First-principles data

According to r²SCAN, a Pd dopant on a Pt site (next to 4 Mo and 8 W) in ordered W1.5Mo1.5Pt (P4mm, no. 99) (1 in 8) has a unit-cell edge length a of 3.953 Å, a length of lattice vector c of 7.923 Å, an average nearest-neighbor distance at the 12-coordinate dopant site of 2.796 Å and a relative change in mean atomic volume of -0.068 %.
According to PBEsol, Al3Co2Mn (P4/mmm, no. 123) has a unit-cell edge length a of 2.817 Å and a length of lattice vector c of 8.807 Å.
According to r²SCAN, GeO6Ta2 (Cc, no. 9) has a unit-cell edge length a of 16.90 Å, a unit cell dimension b of 4.856 Å and a length of lattice vector c of 5.547 Å.
According to r2SCAN+rVV10, Bi4GeTe7 (P31m, no. 157) has a unit-cell edge length a of 7.555 Å and a length of lattice vector c of 24.26 Å.
According to r²SCAN, a Ge dopant on a Si site (site 1 of 5) in Co2NiSi5V (P3m1, no. 156) (1 in 20) has a unit-cell edge length a of 3.770 Å, a length of lattice vector c of 9.443 Å, an average nearest-neighbor distance at the 10-coordinate dopant site of 2.570 Å and a relative change in mean atomic volume of 0.652 %.
At the r²SCAN level, In substituting for Si in Li2CdSiS4 (I-4) (1 in 4) shows a unit-cell edge length a of 5.586 Å, a length of lattice vector c of 10.94 Å, an average nearest-neighbor distance at the 4-coordinate dopant site of 2.450 Å and a relative change in mean atomic volume of 2.306 %.
According to r²SCAN, MgRhZn (I4mm, no. 107) has a unit-cell edge length a of 3.131 Å and a length of lattice vector c of 9.116 Å.
According to r²SCAN, Al2CoCu (Cmme, no. 67) has a unit-cell edge length a of 4.971 Å, a unit cell dimension b of 7.830 Å, a length of lattice vector c of 4.991 Å, a ρ_calc of 6.033 g cm⁻³, a mean nearest-neighbour (NN) spacing of 2.480 Å and an avg. distance from Cu to its 8 NNs of 2.489 Å.
According to r²SCAN, Sb substituting for S (next to 3 Cd and 1 Mg) in MgCdSSe (P3m1) (1 in 8) has a unit-cell edge length a of 4.202 Å, a length of lattice vector c of 13.79 Å, an average nearest-neighbor distance at the 4-coordinate dopant site of 2.756 Å and a relative change in mean atomic volume of 2.143 %.
At the PBEsol level, a thin (110)-oriented layer of CuGaNiRh (about 8 Å thick) shows a unit-cell edge length a of 4.097 Å, a unit cell dimension b of 5.794 Å, a mean nearest-neighbour (NN) spacing of 2.478 Å and a vertical distance between the top and bottom atoms of 6.412 Å.
According to r²SCAN, a Cu dopant on a Nb site in WC-type niobium nitride (1 in 18) has a unit-cell edge length a of 2.956 Å, a length of lattice vector c of 2.855 Å, an average nearest-neighbor distance at the 6-coordinate dopant site of 2.321 Å and a relative change in mean atomic volume of -0.553 %.
At the r²SCAN level, CuPd2Zr (Pmmn, no. 59) shows a unit-cell edge length a of 4.592 Å, a unit cell dimension b of 5.568 Å, a length of lattice vector c of 4.861 Å, a ρ_calc of 9.821 g cm⁻³, a mean nearest-neighbour (NN) spacing of 2.728 Å and a shortest interatomic contact of 2.727 Å.
According to r²SCAN, a Hf dopant on a Bi site in LiBiO3 (lithium bismuthate) (R3c, no. 161) (1 in 8) has a unit-cell edge length a of 5.300 Å, a length of lattice vector c of 14.25 Å, an average nearest-neighbor distance at the 6-coordinate dopant site of 2.077 Å and a relative change in mean atomic volume of -0.317 %.
According to r²SCAN, Au3Cu2In3Pd (P-62m, no. 189) has a unit-cell edge length a of 7.628 Å and a length of lattice vector c of 3.084 Å.
At the r²SCAN level, a Sn dopant on a Ge site (next to 3 Cu and 6 Sc) in CuGeSc (P31m, no. 157) (1 in 9) shows a unit-cell edge length a of 6.541 Å, a length of lattice vector c of 3.993 Å, an average nearest-neighbor distance at the 9-coordinate dopant site of 2.780 Å and a relative change in mean atomic volume of 2.080 %.
At the r²SCAN level, a Ti dopant on a Sc site in ScOF (scandium oxyfluoride) (Fddd, no. 70) (1 in 8) shows a unit-cell edge length a of 6.876 Å, a unit cell dimension b of 8.063 Å, a length of lattice vector c of 9.936 Å, an average nearest-neighbor distance at the 6-coordinate dopant site of 2.049 Å and a relative change in mean atomic volume of -1.092 %.
According to r2SCAN+rVV10, a Nb dopant on a Sb site (site 2 of 2) in trigonal GST-147 (1 in 16) has a unit-cell edge length a of 4.265 Å, a length of lattice vector c of 23.99 Å, an average nearest-neighbor distance at the 6-coordinate dopant site of 2.881 Å and a relative change in mean atomic volume of -0.758 %.
According to PBEsol, CrCo5As (P4/mmm) has a unit-cell edge length a of 3.541 Å and a length of lattice vector c of 6.254 Å.
At the PBEsol level, an Ag dopant on an Ir site in IrMnPt2 (P4/mmm, no. 123) (1 in 8) shows a unit-cell edge length a of 3.826 Å, a length of lattice vector c of 3.888 Å, an average nearest-neighbor distance at the 12-coordinate dopant site of 2.753 Å and a relative change in mean atomic volume of 0.668 %.
At the r²SCAN level, a Ge dopant on an Al site (8-fold site) in Al4Ir5Zn (P4/mmm, no. 123) (1 in 16) shows a unit-cell edge length a of 2.996 Å, a length of lattice vector c of 14.99 Å, an average nearest-neighbor distance at the 8-coordinate dopant site of 2.580 Å and a relative change in mean atomic volume of 0.341 %.
According to r²SCAN, ordered Zr0.75Ti0.25N (P-1, no. 2) has a unit-cell edge length a of 3.191 Å, a unit cell dimension b of 5.516 Å and a length of lattice vector c of 5.528 Å.
According to r²SCAN, a Br dopant on a S site (next to 1 Mg and 3 Y) in CrMg2S8Y3 (R-3m, no. 166) (1 in 16) has a unit-cell edge length a of 7.822 Å, a length of lattice vector c of 18.66 Å, an average nearest-neighbor distance at the 4-coordinate dopant site of 2.851 Å and a relative change in mean atomic volume of 1.420 %.
According to r²SCAN, SiSn (C2) has a unit-cell edge length a of 5.999 Å, a unit cell dimension b of 30.17 Å and a length of lattice vector c of 4.227 Å.
According to PBEsol, hexagonal lithium peroxide (P6_3/mmc, no. 194) has a unit-cell edge length a of 3.125 Å and a length of lattice vector c of 7.558 Å. Measurements on it find a = 3.142, c = 7.65 Å (experimental geometry quoted from Föppl).
According to r²SCAN, a Sn dopant on a Zr site (site 1 of 2) in ordered Zr2CTe0.5Se0.5 (P-6m2, no. 187) (1 in 16) has a unit-cell edge length a of 3.532 Å, a length of lattice vector c of 13.05 Å, an average nearest-neighbor distance at the 3-coordinate dopant site of 2.408 Å and a relative change in mean atomic volume of 1.516 %.
At the r2SCAN+D3(BJ) level, Pt3Se8Ta (P-3m1, no. 164) shows a unit-cell edge length a of 3.662 Å and a length of lattice vector c of 22.63 Å.
At the r²SCAN level, As2La3S (P-3m1, no. 164) shows a unit-cell edge length a of 4.323 Å, a length of lattice vector c of 10.52 Å, a ρ_calc of 5.840 g cm⁻³, a mean nearest-neighbour (NN) spacing of 3.038 Å and a shortest interatomic contact of 3.026 Å.
According to PBEsol, a Ga dopant on a Sn site (8-fold site) in Co3Se2Sn2 (R-3m, no. 166) (1 in 8) has a unit-cell edge length a of 5.310 Å, a length of lattice vector c of 13.58 Å, an average nearest-neighbor distance at the 8-coordinate dopant site of 2.675 Å and a relative change in mean atomic volume of -1.403 %.
At the r2SCAN+rVV10 level, a Ga dopant on a B site in hexagonal boron nitride (12.5% Ga) shows a unit-cell edge length a of 2.557 Å, a length of lattice vector c of 6.232 Å, an average nearest-neighbor distance at the 3-coordinate dopant site of 1.777 Å and a relative change in mean atomic volume of -0.164 %.
According to r²SCAN, CdGeO3 (cadmium metagermanate) (C2/c, no. 15) has a unit-cell edge length a of 10.21 Å, a unit cell dimension b of 9.681 Å, a length of lattice vector c of 5.389 Å, a ρ_calc of 5.943 g cm⁻³, a mean nearest-neighbour (NN) spacing of 1.839 Å and a lattice angle β of the conventional cell of 102.2 degrees. When it is measured, the density is 5.7 g/cm³ (diopside type, direct density measurement).
At the PBEsol level, As3Ga2In4Sb3 (Pm, no. 6) shows a unit-cell edge length a of 7.546 Å, a unit cell dimension b of 4.359 Å and a length of lattice vector c of 10.71 Å.
At the PBEsol level, CoNi2Cu3Al6 (Cmmm) shows a unit-cell edge length a of 5.917 Å, a unit cell dimension b of 17.19 Å and a length of lattice vector c of 2.876 Å.